First-principles data

Compound & Symmetry & System & Method & Remark & Highest zone-center phonon frequency [cm⁻¹] & lab value \\
\hline
Sc3Ga2AlN6 & C2/m & - & PET-MAD-S 1.6 (machine-learned potential) & without LO-TO splitting & 741 & - \\
orthorhombic BC$_{2}$N & Pmm2 & under biaxial strain of -0.75% in the (100) plane & SevenNet-0+D3(BJ) (machine-learned potential) & without LO-TO splitting & 1136 & - \\
trigonal Sn$_{2}$CdSe$_{3}$ & P$\bar{3}$m1 & - & PET-OMAD-S (machine-learned potential) & without LO-TO splitting & 152 & - \\
monoclinic NaMgBO$_{3}$ & C2/c & uniaxially strained by +1% along [100], zero transverse strain & GGA-PBE & without LO-TO splitting & 1208 & - \\
tetragonal WSi2 & I4/mmm & -2.4% biaxial strain in the (001) plane & GGA-PBE & without LO-TO splitting & 437 & WSi2 (I4/mmm): highest zone-centre phonon = 450 cm⁻¹ (film, Raman scattering) \\
AlInN2 & Cmmm & - & GGA-PBEsol & without LO-TO splitting & 701 & - \\
wurtzite GaN & P63mc & +3.6% biaxial strain in the (0001) plane & GFN1-xTB (tight binding) & without LO-TO splitting & 450 & unstrained GaN (P63mc): highest zone-centre phonon = 692 cm⁻¹ (300 K, inelastic x-ray scattering) \\
CdMnGeO4 & Imma & - & MACE-MPA-0 (machine-learned potential) & without LO-TO splitting & 577 & - \\
B2 TiOs & Pm$\bar{3}$m & - & GGA-PBE & without LO-TO splitting & 223 & - \\
hexagonal ScAl$_{2}$N$_{3}$ & P6$_{3}$mc & - & GGA-PBEsol & without LO-TO splitting & 809 & - \\
rhombohedral CsSbF$_{6}$ & R$\bar{3}$ & - & GGA-PBEsol & without LO-TO splitting & 631 & - \\
orthorhombic GeSiO$_{4}$ & Cmmm & at 6 gigapascals & GGA-PBE & without LO-TO splitting & 876 & - \\